Computed values

## ZnMn2N in Cmcm
r²SCAN results
volume: 11.8 Å^3/atom

## La2PdI2 in R-3m
r2SCAN+rVV10 results
formation energy from the elements: -1.28 eV per atom

## ThCu2Sr2S5 in C2/m, (10-1)-oriented surface
r²SCAN results
valence band maximum below the vacuum level: 5.13 eV

## InGd2 in P6_3/mmc
r²SCAN results
density: 8.23 g/cm³
energy above the lowest-energy combination of other phases: -22 meV atom⁻¹
cohesive energy: 3.96 eV per atom
density of states at the Fermi energy: 0.85 per eV per atom

## BeHg3S4 in I-42m, (102)-oriented surface
r2SCAN+rVV10 results
surface energy σ: 0.43 J m-2

## Na3InS3 in C2/c, (010) surface
r²SCAN results
valence band maximum below the vacuum level: 4.84 eV

## Cu2Y3 in Cmmm
r²SCAN results
net magnetic moment μ: 0.00 Bohr magnetons per atom

## MoNb2O6 in P2_1/c
r2SCAN+rVV10 results
modulus of rigidity: 97 GPa
Young modulus: 259 GPa

## Ga2MgSiN4 in I-42m
r²SCAN results
elongation of the Wulff shape: 1
flatness of the Wulff construction: 1.009
fraction of the Wulff shape covered by the predominant {hkl} family: 62 %
Wulff-shape surface energy Σγ_hkl A_hkl/ΣA_hkl: 2.18 J m-2
E_f of a 5 nm nanoparticle: -0.785 eV per atom
ECS sphericity: 0.91

## Ni7Ta3 in P-1, (10-2)-oriented surface, spin-unpolarized
r²SCAN results
surface energy σ: 2.87 J m-2

## Al3CoZr2 in R-3m, (01-12)-oriented surface
r²SCAN results
surface energy σ: 2.06 J m-2

## AlPt8 in I4/mmm, (211)-oriented surface
r²SCAN results
surface energy σ: 1.93 J m-2

## Cu18ScSr17P18 in P-3m1
r²SCAN results
remark: the magnetic order is undecided
maximum local moment m_max: 0.10 μ_B
net magnetization: 0.00 T
abs(P(E_F)): 19 %
FM stabilisation energy against the most favourable competing order: -5 meV per magnetic atom

## chalcopyrite magnesium silicon arsenide
r²SCAN results
K_0: 66 GPa

## La4O4Se3 in Amm2
HSEsol results
net magnetic moment μ: 0.00 Bohr magnetons per atom

## Au7CaBa12 in R-3, (11-20)-oriented surface
r²SCAN results
electron work function: 2.31 eV

## HfZrO in P21/c
RPBE results
remark: −1.68 eV on another face
OH adsorption energy using the revised PBE functional of Hammer, Hansen and Nørskov: -2.216 eV

## Al4CoY2Ge2 in I4/mmm, (001)-oriented surface, spin-unpolarized
r²SCAN results
electron work function: 2.62 eV

## Ga3ZnCuNa in C2/m
r²SCAN results
K_0: 61 GPa

## V4C in I4_1/amd, pH: 7
a Pourbaix diagram (r2SCAN, with tabulated energies of ions and oxides) results
ΔG_pbx (pH 7, 0 V): 1.63 eV per atom
dissolved plus gaseous atom fraction on an O- and H-free basis (pH = 7, E = 0 V): 20 %
PBR based on oxygen-containing solid products (pH 7, 0 V): 1.7

## Ca2Pt4As2P in I-4m2
r²SCAN results
formation energy from the elements: -0.96 eV per atom

## OsV3Ta2 in P6_3/mmc, (20-23)-oriented surface
r²SCAN results
surface energy σ: 3.40 J m-2

## V2ZrN in P4/nmm, (001)-oriented surface
r²SCAN results
remark: on (001), N next to Zr, H to N and Zr
r²SCAN barrier height E_b for dissociative chemisorption of gaseous NH3: 0.20 eV
activation barrier E_a for NH3(ads) dissociation calculated with the r2SCAN functional: 0.89 eV
r2SCAN TS energy for NH3 dissociation relative to the gas-phase molecule and clean surface: 0.205 eV

## Ag2H3C6O4SCl in P2_1/c
HSE results
calculated bandgap: 3.11 eV

## Cd5Te4S in R3m, (11-20) surface
r²SCAN results
remark: on (11−20), C next to Cd, H to S
energy of dissociatively adsorbed CH4 with adjacent fragments, using the r²SCAN functional: 1.48 eV

## GaLi5Ge2O8 in Cc
HSE results
volume: 10.6 Å^3/atom

## YPS in Pnma
HSE results
calculated minimum direct band gap: 0.86 eV

## Hf7Sr2O16 in R-3
PBE0 results
high-frequency dielectric constant ε_∞: 3.99
wavenumber of the lowest optical phonon at the Γ point: 97 cm^-1
ω_max(Γ) with LO–TO splitting: 795 cm^-1

## Ni47Ge16P in I4/mmm
r²SCAN results
net magnetic moment μ: 0.00 Bohr magnetons per atom

## InTlTe in P3m1
r2SCAN+rVV10 results
net magnetic moment μ: 0.00 Bohr magnetons per atom

## AlBa2Ge2 in C2/m, (001)-oriented surface
r²SCAN results
surface energy σ: 0.33 J m-2

## HgHo2O4 in C2/m, (20-1)-oriented surface
r²SCAN results
remark: 4f levels left out
ionization energy (IE) calculated with a semilocal XC functional: 6.24 eV
depth of the conduction band minimum below the vacuum level in semilocal DFT: 3.36 eV